Calculated properties

Crystal & Space group & Case & measured & Method & Remark & Result \\
\hline
Ta4FeS8 & F-43m & - & - & DFT-PBEsol & - & V/N 18 Å3/atom \\
MgCu2-type ZrZn2 & - & under 4 GPa & ZrZn2 (Fd-3m) at ambient pressure: volume 16.86 Å³/atom (diffraction) & PET-MAD-S 1.6 (machine-learned potential) & - & V/N 16 Å3/atom \\
RbBF4 & P4/mbm & - & RbBF4 (Pnma): volume 15.61 Å³/atom (diffraction) & DFT (LDA) & doubtful: it relaxed to a cell whose proportions differ from the given one's by over 8% & V/N 11 Å3/atom \\
MnMg2S3 & I-4m2 & - & - & DFT-PBEsol & - & mass density 2.565 g/cm^3; average nearest-neighbor distance ⟨dNN⟩ 2.396 Å; lattice parameter along the a axis 3.934 Å; cell parameter along the c axis 16.71 Å; average nearest-neighbor distance at the 4-coordinate Mg site 2.440 Å \\